Computed values

Task: estimate the rVV10 result for NbTe2 (space group P-6m2) (-2% uniaxial strain along [1-100]).
Answer: DOS within ~0.4 eV of E<sub>F</sub> 0.816 states/eV per atom, strain energy E<sub>s</sub> 2.585 meV atom⁻¹ and uniaxial stress (+ tensile, − compressive) -1.621 GPa

Task: estimate the LAK result for Ge2PbS3 (space group P-3m1).
Answer: formation energy -0.29 eV atom⁻¹

Task: estimate the r2SCAN+rVV10 result for TaNbCo5Ni (space group P4/mmm) (remark: doubtful: it includes the strain energy of another functional's geometry).
Answer: formation energy -0.08 eV atom⁻¹

Q: What does hybrid DFT (HSE06) give for Ti<sub>6</sub>CuRhPt<sub>4</sub> (space group Cmmm)?
A: The calculated electronic band gap is 0.00 eV.

Q: What does DFT-PBEsol give for Ga2AlAs2P (space group Imm2)?
A: The atomic volume is 21.9 A^3/atom.

Task: estimate the LAK result for YSc<sub>2</sub>SnC (space group P4/mmm) (remark: doubtful: it includes the strain energy of another functional's geometry).
Answer: formation energy -0.74 eV atom⁻¹

Q: What does OFR2 give for ordered In<sub>0.5</sub>Ga<sub>0.5</sub>As (space group Pmm2) (remark: doubtful)?
A: The average Fermi velocity is 10.32 10⁵ m/s.

Task: estimate the PET-MAD-S 1.6 (machine-learned potential) result for TiWCSi (space group R3m) ((0001)-plane biaxial strain: -2.4%).
Answer: strain energy E<sub>s</sub> 11.18 meV atom⁻¹ and average in-plane stress (σ<sub>xx</sub> + σ<sub>yy</sub>)/2 (tensile > 0) -5.497 GPa

Q: What does LAK give for MgZr<sub>4</sub>In<sub>5</sub> (space group P4/mmm) (remark: doubtful: it includes the strain energy of another functional's geometry)?
A: The formation energy is -0.29 eV atom⁻¹.

Task: estimate the DFT (LDA) result for VTiNbS<sub>6</sub> (space group Cm) (uniaxial strain ∥ [010]: -1.5%).
Answer: calculated electronic band gap 0.00 eV

Q: What does DFT-PBEsol give for tetragonal Ga₆RuBa (space group P4/mmm)?
A: The DOS within ~0.2 eV of E<sub>F</sub> is 0.434 states/eV per atom.

Q: What does vdW-DF-cx give for PdCrTe<sub>4</sub> (space group P2/m)?
A: The atomic volume is 25.2 A^3/atom.

Task: estimate the DFT (r2SCAN) result for Ba6Ni5O15 (space group R32) (remark: doubtful: two programs disagree under PBEsol).
Answer: minimum distance from Ba to its nearest neighbors 2.563 angstrom

Q: What does rVV10 give for C7H7ClN2O (space group P-1)?
A: The incompressibility is 16 GPa.

Task: estimate the DFT (r2SCAN) result for MgPb3S2SeTe (space group I4mm) (-0.8% uniaxial strain along [110]).
Answer: atomic volume 28.2 A^3/atom

Task: estimate the DFT (r2SCAN) result for Pt<sub>6</sub>GaGe (space group I-42m) ((001)-plane biaxial strain: +1.6%).
Answer: strain component in the direction normal to (001) -2.074 %

Q: What does DFT (r2SCAN) give for Pb<sub>2</sub>Sn<sub>2</sub>S<sub>3</sub>Te (space group Pmm2) (uniaxial strain ∥ [100]: -1.2%)?
A: The longest Sn bond length in the first coordination shell is 3.316 angstrom and the mean transverse normal strain is 0.453 %.

Task: estimate the r2SCAN+D3(BJ) result for P2Se3 (space group P-3m1) (on the lattice of As2Se3).
Answer: elastic stiffness constant C<sub>33</sub> 12.38 GPa, elastic stiffness constant C<sub>44</sub> 5.98 GPa and ν (Hill average) 0.162

Task: estimate the rigid-ion Morse (force field) result for Ba<sub>4</sub>Ge<sub>3</sub>O<sub>10</sub> (space group I4/mmm).
Answer: elastic stiffness constant C<sub>44</sub> 54.08 GPa, ν (Hill average) 0.319, speed of sound (longitudinal, polycrystalline) 5.717 km/s, aggregate shear-wave velocity V<sub>S</sub> 2.950 km/s and Debye characteristic temperature from elastic data 417.4 K

Task: estimate the MS0 result for BaVAsO<sub>6</sub> (space group P-31c).
Answer: formation energy -2.34 eV atom⁻¹

Task: estimate the DFT-PBEsol result for Ag<sub>2</sub>CuS<sub>2</sub> (space group P2<sub>1</sub>/c) (at a pressure of 8 GPa).
Answer: DOS within ~0.2 eV of E<sub>F</sub> 0.380 states/eV per atom

Q: What does DFT-PBEsol give for Rb<sub>2</sub>TlAs (space group Amm2)?
A: The G<sub>Hill</sub> is 6.98 GPa, the isotropic Young's modulus in the Voigt–Reuss–Hill (VRH) scheme is 18.19 GPa, the ν (Hill average) is 0.303, the speed of sound (longitudinal, polycrystalline) is 2.266 km/s and the aggregate shear-wave velocity V<sub>S</sub> is 1.204 km/s.

Q: What does DFT (r2SCAN) give for platinum silicide (space group P6<sub>3</sub>/mmc) (using the PtGe cell parameters)?
A: The Debye characteristic temperature from elastic data is 287.0 K.

Task: estimate the r2SCAN+rVV10 result for V<sub>2</sub>CrS<sub>4</sub>Se<sub>2</sub> (space group P3m1).
Answer: magnetic moment 0.43 Bohr magnetons per atom

Task: estimate the rev-vdW-DF2 result for S8O (space group Pca21) (at 6 GPa) (remark: doubtful).
Answer: directionally averaged hole effective mass (harmonic mean) 1.131 m_e

Q: What does HSE06+D3 give for CO2 (space group Pa-3) (+1.5% uniaxial strain along [110])?
A: The calculated electronic band gap is 8.54 eV.

Task: estimate the rev-vdW-DF2 result for Mo<sub>4</sub>SSe<sub>3</sub>Te<sub>4</sub> (space group Cm).
Answer: formation energy -0.49 eV atom⁻¹

Task: estimate the DFT (r2SCAN) result for Hf<sub>2</sub>GaSi<sub>2</sub> (space group Immm).
Answer: atomic volume 16.7 A^3/atom

Task: estimate the PET-OMat-S (machine-learned potential) result for Sr<sub>4</sub>IrAg<sub>3</sub> (space group R-3m).
Answer: frequency of the lowest Γ-point optical mode (negative values denote imaginary frequencies) 45.56 cm-1

Q: What does HSE06+D3 give for CF<sub>5</sub>NS<sub>2</sub> (space group P-1) ((100)-plane biaxial strain: +2%)?
A: The lattice constant a is 4.792 angstrom, the cell length b is 7.473 angstrom, the c lattice constant is 8.102 angstrom, the density is 2.135 g/cm3, the average nearest-neighbor distance ⟨d<sub>NN</sub>⟩ is 1.492 angstrom and the minimum distance from C to its nearest neighbors is 1.216 angstrom.
When CF5NS2 (P-1) is measured, a = 4.851, b = 7.407, c = 7.946 Å (single crystal, low-temperature single-crystal X-ray diffraction, on the paper's own axes).

Q: What does PET-OMat-S (machine-learned potential) give for Pb2FeNbO6 (space group Fm-3m) (remark: not the ground state)?
A: The atomic volume is 12.7 A^3/atom.

Q: What does TM give for Nb<sub>2</sub>Ni (space group Fmmm) (using the Nb<sub>2</sub>Pd cell parameters)?
A: The DOS within ~0.2 eV of E<sub>F</sub> is 0.956 states/eV per atom and the average Fermi velocity is 3.963 10⁵ m/s.